Compound	Space group	Theory	Bulk modulus [GPa]	observed
N2NiSe2	C2/m	r2SCAN+rVV10	22	-
Sr2Ru7B8	P42/m	DFT (r2SCAN)	205	-
BiSe2	C2/m	r2SCAN+rVV10	27	-
Pd2Pt3Ti	Cmmm	DFT (r2SCAN)	230	-
Al8Ba3La	R3m	DFT (r2SCAN)	50	-
WFeRu2	P4/mmm	DFT (r2SCAN)	269	-
BiPY2	R-3m	r2SCAN+rVV10	75	-
Ag2InMgS4	I-4	DFT (r2SCAN)	59	-
Al2CoIr2MnTi2	P-4m2	DFT (r2SCAN)	172	-
ScZr2Ni4Si4	Immm	DFT (r2SCAN)	168	-
BaInP	Pnma	r2SCAN+rVV10	45	-
Al8CaMn4	I4/mmm	DFT (r2SCAN)	82	-
AsBaNbO6	P21/c	DFT (r2SCAN)	65	-
CaFeO6Te	P312	r2SCAN+U	106	-
Ag3RuSc4	P4/mmm	DFT (r2SCAN)	100	-
Al2Ni4Zr3	C2/m	DFT (r2SCAN)	144	-
BaMg6In6	Immm	DFT (r2SCAN)	41	-
CoCrFe2P2	Pmc21	DFT (r2SCAN)	152	-
Mo2O11Sb2	R-3m	r2SCAN+rVV10	55	-
FeLaO3	Imma	r2SCAN+U	179	FeLaO3 (Pnma): bulk modulus 170 GPa (powder, 290 K, high-pressure neutron diffraction to 5.5 GPa)
AuS2Sb	P-1	r2SCAN+rVV10	27	-
As2Se2S	C2/m	r2SCAN+rVV10	25	-
Al7Ca2Mg12	P-3	DFT (r2SCAN)	46	-
BaSr3Zn	Pm-3m	DFT (r2SCAN)	15	-